DFT-r2SCAN run on SiC in Pnnm finished: mean atomic volume = 10.9 A^3/atom [measured: SiC (R3m): volume 10.33 Å³/atom (diffraction)]
DFT (LDA) run on Y2TeSe3 in P-4m2 finished: mean atomic volume = 23.2 A^3/atom
DFT-r2SCAN run on Sr4NiAu in P4/mmm finished: mean atomic volume = 35.1 A^3/atom
r2SCAN+D4 run on GaS (gallium sulfide) in R3m, (0001)-plane biaxial strain: +1.5% finished: mean atomic volume = 21.9 A^3/atom [measured: unstrained GaS (P63/mmc): volume 21.57 Å³/atom (diffraction)]
DFT-r2SCAN run on KAgTe (potassium silver telluride) in P-62m finished: mean atomic volume = 28.4 A^3/atom
PET-OMAD-S (machine-learned potential) run on body-centered cubic Mo finished: mean atomic volume = 15.3 A^3/atom [measured: volume 15.57 Å³/atom (diffraction)]
DFT-r2SCAN run on Ca2Ga2O5 (calcium gallium oxide) in Ima2 finished: mean atomic volume = 12.1 A^3/atom
DFT-PBEsol run on MnNi2CuN (manganese nickel copper nitride) in P4/mmm (remark: not the ground state) finished: mean atomic volume = 10.4 A^3/atom